Simulation summary

Ta$_2$AsP (010) surface (Imm2), 8.5-Å-thick slab by DFT (PBEsol) -> surface energy 2.9 J/m²
NaLiTaNbO$_6$ (R3) by DFT (PBE) -> transverse speed of sound in a polycrystal 3.169 km/s, elastic Debye temperature 462.5 K
TaSnS$_3$Se (Pm), freestanding sheet, N = 2 layers by r2SCAN+D3(BJ) -> cleavage energy 0.3 J/m²
HZO (010) surface (P2$_1$/c), 9.8-Å-thick slab by DFT (PBE) -> electron affinity 3.6 eV
AlCu (P-6m2), (11-20) surface, 7.0 Å film by DFT (PBEsol) (remark: doubtful: it includes the strain energy of another functional's geometry) -> surface energy 1.2 J/m²
CaLa$_2$RuO$_6$ (R$\bar{3}$) by r2SCAN meta-GGA -> lattice constant a 5.943 Å, lattice constant c 13.47 Å
θ-aluminium oxide, neutral O vacancy (site 1 of 3), Al-rich limit, 30-atom supercell by SevenNet-l3i5 (machine-learned potential) -> formation energy 2.1 eV
Mo2Re (Fmmm), (100) surface, 7.8 Å film by DFT-LDA -> work function 4.4 eV
CuZnS$_2$ (P3m1), Au-on-Cu substitution, biaxial ε$_∥$ = +2% on (0001), doping level 1/9 by DFT (PBE) -> density of states within about 0.4 eV of the Fermi level 0.501 states/eV per atom
1T'-TaTe2 (C2/m), sheet, 1 layer by r2SCAN+D3(BJ) -> cleavage energy 0.5 J/m²
LaCuSb$_2$ (P4/nmm) by DFT (PBE) -> density of states within about 0.2 eV of the Fermi level 0.322 states/eV per atom
InAl$_4$GaN$_6$ (P1) by DFT (PBEsol) -> volume 11 Å³ per atom
vacancy-ordered double perovskite Cs2PtBr6 (Fm-3m), (110) surface, 3.8 Å film by PET-OMat-S (machine-learned potential) -> surface energy 0.1 J/m²
Ca2ZnN2 (I4/mmm) by DFT (PBEsol) -> volume 16 Å³ per atom [expt.: volume = 16.26 Å³/atom (diffraction)]
Zn4Se2TeS (I-42m), neutral Se-on-S antisite, 32-atom cell by r2SCAN meta-GGA -> mean outward shift of the defect site's first shell of neighbours 0.087 Å, largest shift of a host atom 0.088 Å
rubidium auride (110) surface (Pm$\bar{3}$m), 14.8-Å-thick slab by RPBE (remark: doubtful: it includes the strain energy of another functional's geometry) -> surface energy 0.1 J/m²
CSi$_7$ (P1), neutral Si-on-C antisite defect, biaxially strained by -0.75% in the ordered crystal's own (001) plane, supercell of 32 atoms, carbon-rich by DFT (PBEsol) -> formation energy -1.0 eV
Pb$_3$Se$_2$Te (C2/m) by DFT (PBE) -> volume 32 Å³ per atom
magnesium orthostannate (100) surface (Pbam), 7.8-Å-thick slab by DFT (PBEsol) -> electron affinity 4.8 eV
cobalt disilicide, thin (110)-oriented layer, thickness ≈ 11 Å, Pt substituted for the outermost Si by WC -> work function 5.1 eV
WSeTe (P-3m1), sheet, 4 layers by PBE+D3(BJ) -> mean distance to the nearest neighbour 2.602 Å, height between the outermost atoms 23.30 Å, mean spacing of the layers 6.570 Å
MgPb (100) surface (Pmma), 13.3-Å-thick slab by DFT (PBEsol) -> work function 3.8 eV
Mg$_2$CdZnO$_4$ (11$\bar{2}$0) surface (R3m), 6.2-Å-thick slab by DFT (PBE) -> ionization potential 5.2 eV
PbCdTe2 (R-3m), (11-20) surface, 8.8 Å film by HSE06 hybrid DFT -> theoretical smallest direct gap 1.582 eV
L10 NiFe (110) surface, 10.7-Å-thick slab by rVV10 -> net magnetic moment 1.6 μB per atom
ZnInAlS4 (R3m) by DFT (PBE) (remark: without LO-TO splitting) -> highest zone-center phonon frequency 442 cm⁻¹
L10 CuNi (P4/mmm), Al substituting for Ni, 1 in 16 by r2SCAN+rVV10 (remark: doubtful) -> density of states within about 0.4 eV of the Fermi level 0.916 states/eV per atom
zinc-blende CdSe (F-43m), neutral Se vacancy, 32-atom cell by HSE06@PBE -> theoretical widest gap near the Fermi level 1.676 eV, theoretical gap between filled and empty levels 1.676 eV [expt.: undoped CdSe (sphalerite, F-43m): band gap = 1.7 eV (300 K, direct)]
AlInGa2Sb4 (P-42m) by PET-OMAD-S (machine-learned potential) -> bulk modulus 48 GPa
HfTiSi (Cmcm), (001) surface, 6.4 Å film by DFT (PBEsol) -> surface energy 1.7 J/m²
hcp aluminum (P6$_3$/mmc), substitutional Bi atom, 1 of 48 replaced by DFT (PBE) (remark: doubtful: it includes the strain energy of another functional's geometry) -> substitution energy 1.4 eV
lithium hydroxide (P4/nmm), freestanding sheet, N = 3 layers by rev-vdW-DF2 -> height between the outermost atoms 12.27 Å, mean spacing of the layers 4.309 Å